We ran WC on ZrTiGe2O8 in I-4m2 (1/1 superlattice) and found that its computed VBM–CBM gap is 2.84 eV.
When Y2SnGe in Amm2 (1/1 superlattice) is calculated with GGA-PBEsol, the bulk elastic modulus is 79 GPa.
We ran GGA-PBEsol on MgZnSn2Sb4 in I-4 (1/1 superlattice) and found that its formation enthalpy is -0.05 eV per atom.
We ran PET-OMat-S+D3(BJ) (machine-learned potential) on KAgBr2 in P4/mmm (1/1 superlattice) and found that its bulk elastic modulus is 26 GPa.
When Mn2CoGa in F-43m is calculated with LAK (remark: doubtful: the run may have ended in a false, metastable or unconverged electronic or spin state), the V/N is 13.5 A^3/atom.
When Pt3Rh3Mg4In2 in Pmma (2/2 superlattice) is calculated with GGA-PBEsol, the Θ_D (elastic) is 320.4 K.
When ZrNbC in P-3m1 (2 + 2 superlattice) is calculated with RPA@r2SCAN, the formation enthalpy is -0.61 eV per atom.
When HfTiZnN in P2/c (2/2 superlattice) is calculated with r²SCAN, the calculated density is 9.005 g/cm^3, the mean NN distance is 2.266 Å, the unit-cell edge length a is 6.969 Å, the unit-cell edge length b is 6.249 Å, the unit-cell parameter c is 5.379 Å and the β angle of the conventional unit cell is 105.7 °.
We ran r2SCAN-L on ZrNbCN in Pmma and found that its density of states within about 0.4 eV of the Fermi energy is 0.310 states/eV per atom.
When LiIr2Si in Fm-3m is calculated with r²SCAN, the calculated density is 14.51 g/cm^3, the mean NN distance is 2.498 Å, the unit-cell edge length a is 5.769 Å and the mean separation ⟨d⟩ between iridium and its 8 closest neighbors is 2.498 Å.
We ran MN15-L on TiNbCo4 in F-43m (1/1 superlattice) (remark: doubtful) and found that its magnetization M is 0.61 Bohr magnetons per atom.
We ran PET-OMat-S (machine-learned potential) on Ir3SiGe in P2/c (2/2 superlattice) and found that its formation enthalpy is -0.38 eV per atom.
When TaIr5 in C2/m is calculated with r²SCAN, the computed VBM–CBM gap is 0.00 eV.
When ZrNiAuSi2 in I-4m2 is calculated with rSCAN (remark: doubtful: it includes the strain energy of another functional's geometry), the formation enthalpy is -0.53 eV per atom.
We ran HSE on Cu6TiIn in Pmm2 (1/1 superlattice) and found that its computed VBM–CBM gap is 0.00 eV.
We ran OFR2 on Ta6FeRu in Amm2 (1/1 superlattice) (remark: doubtful: it includes the strain energy of another functional's geometry) and found that its formation enthalpy is -0.10 eV per atom.
When scheelite-type calcium selenate is calculated with HSE, the computed VBM–CBM gap is 5.80 eV.
We ran rev-vdW-DF2 on TlAgSe in P4/nmm and found that its strong-absorption edge at α = 10 × 10⁴ cm⁻¹ is 0.877 eV, its reflectivity R(λ = 589 nm) is 42.43 %, its refractive index n (λ = 589 nm) is 4.074, its extinction coefficient at 589 nm is 1.601, its refractive index n (λ = 193 nm) is 1.216 and its extinction coefficient at 193 nm is 2.114.
We ran r²SCAN on antiperovskite Sr3SnO and found that its formation enthalpy is -1.71 eV per atom.
When Cr6SnGe in P-3m1 (2 + 2 superlattice) is calculated with PET-OMat-S (machine-learned potential), the bulk elastic modulus is 167 GPa.
We ran SevenNet-l3i5 (machine-learned potential) on Ag2AlFeS4 in I-4 and found that its formation enthalpy is -0.48 eV per atom.
When a sheet of TaS2 is calculated with r2SCAN+D3(BJ), the density of states within about 0.2 eV of the Fermi energy is 0.759 states/eV per atom.
We ran r2SCAN+rVV10 on germanium(II) bromide in P-3m1 and found that its V/N is 29.0 A^3/atom. When GeBr2 (P21/c) is measured, the volume is 30.49 Å³/atom (diffraction).
We ran MGGAC on TiCo3 in I4/mmm (remark: doubtful) and found that its magnetization M is 0.82 Bohr magnetons per atom.
When Ti6TlInN2 in P4/mmm (2/2 superlattice) is calculated with r2SCAN-L, the computed VBM–CBM gap is 0.00 eV.
When CaCuAuSn2 in P2/m (1/1 superlattice) is calculated with r²SCAN, the mean separation ⟨d⟩ between copper and its 6 closest neighbors is 2.691 Å and the mean separation ⟨d⟩ between gold and its 6 closest neighbors is 2.705 Å.
When Hf2Ti2Te3Se3 in P-1 (2/2 superlattice) is calculated with SevenNet-l3i5 (machine-learned potential), the G_VRH is 22.20 GPa, the Young's modulus E in the Hill approximation is 56.70 GPa, the Poisson's ratio (Hill) is 0.277, the aggregate compressional wave velocity V_P is 3.138 km/s, the v_t (polycrystal) is 1.742 km/s and the Θ_D (elastic) is 199.3 K.
We ran r²SCAN on TaCoNiAl in F-43m (1 + 1 superlattice) and found that its formation enthalpy is -0.39 eV per atom.
When FeRuN4 in P2/m (1/1 superlattice) is calculated with HSE, the density of states within about 0.4 eV of the Fermi energy is 0.225 states/eV per atom and the maximum phonon frequency at Γ (simulation cell) is 1164 1/cm.
We ran GGA-PBEsol on K2Na2PoTe in P4mm (1 + 1 superlattice) and found that its bulk elastic modulus is 17 GPa.
When PtNi4 in I4/m is calculated with PBEsol+DMFT, the largest persistent d-electron local moment in the paramagnet is 0.330 μ_B, the maximum instantaneous local moment of a d shell is 1.052 μ_B and the quasiparticle mass enhancement is 2.075.
When Pb2HfZrO6 in Amm2 (1 + 1 superlattice) is calculated with r²SCAN, the conduction-band effective mass is 0.35 m0.